Computed values

With DFT (r2SCAN), we obtain for a Sn-on-Bi substitution in trigonal Ba1 Bi2 Mg2 (space group P-3m1) (8.33% Sn-doped) a lattice parameter a of 4.872 angstrom, a cell length c of 8.291 angstrom, an average bond length at the dopant site (4 nearest neighbors) of 2.893 angstrom and a ΔV/V (per-atom volumes) of -0.244 %.
Calculations on the (110) tetragonal Mo4 Ti1 surface (space group I4/m) (10.0 Å slab) with DFT-LDA yield an E_vac − EF of 3.72 eV.
Calculations on the neutral Ti vacancy (next to 12 Co, 2 Nb and 2 Ti) in tetragonal Co8 Nb1 Ti3 (space group P-4m2) (supercell size: 24 atoms, reference: pure elements) with PET-OMat-S (machine-learned potential) yield an energy of formation of 2.88 eV.
With PBE+D3, we obtain for a sheet of InSe (space group R3m) (1 layer) an electron affinity χ of 4.31 eV. Experimentally, InSe (layered, R3m) has an electron affinity of 4.45 eV (few layers).
Calculations on monoclinic As1 Ga1 In4 P1 Sb3 (space group Cm) with r2SCAN+rVV10 (remark: doubtful: it includes the strain energy of another functional's geometry) yield an enthalpy of mixing ΔH_mix from the Cm end members In₄GaAs₂Sb₃ and In₄GaP₂Sb₃ of -0.012 meV atom⁻¹.
With SevenNet-0 (machine-learned potential), we obtain for a Pb-on-In substitution (site 1 of 2) in monoclinic Al1 Ga2 In2 P5 (space group Cm) (1/6 substitution) a substitution energy of 1.15 eV.
Calculations on an As-on-Te substitution (6-fold site) in rhombohedral antimony telluride (Sb₂Te₃) (space group R-3m) (16.7% As-doped) with PBE+D3(BJ) yield a lattice parameter a of 4.163 angstrom, a cell length c of 29.36 angstrom, an average bond length at the dopant site (6 nearest neighbors) of 2.909 angstrom and a ΔV/V (per-atom volumes) of -6.661 %.
With DFT (r2SCAN), we obtain for a (100) slab of iridium monosilicide (IrSi) (t ≈ 8 Å, outermost Si atoms replaced with C) an E_vac − EF of 5.25 eV.